crystal	space group	system	theory	volume [Å3/atom]	measured
CuPt-ordered In2SbAs	R3m	-	r2SCAN+rVV10	31	-
NaYSn	P4/nmm	-	r2SCAN	28	-
MgZrWN₄	P4₁22	ISPIN = 1	r2SCAN	12	-
CoInIrS₄	I4̄2d	-	r2SCAN+rVV10	19	-
WAsO₄	P1	-	r2SCAN+rVV10	15	-
CuAlCrO₄	Imma	-	r2SCAN+U	10	-
MoMn₃As₃	C2/m	-	r2SCAN+rVV10	16	-
CoIr	P6₃/mmc	-	r2SCAN	13	-
CoIr2Te4	Fd-3m	-	r2SCAN	24	-
ZrNbAl	Cmmm	-	r2SCAN	19	-
HfRu₂Te₆	Pnnm	-	r2SCAN+rVV10	26	-
ScCo₂Sn	Fm3̄m	-	r2SCAN	15	volume 14.81 Å³/atom (diffraction)
SrPtAs₂O₅	C2/c	-	r2SCAN	16	-
Bi₂CoO₅	P1	-	r2SCAN+U+rVV10	13	-
NiGe4	P-1	-	r2SCAN	19	-
CuGa₃O₆	P1̄	-	r2SCAN	10	-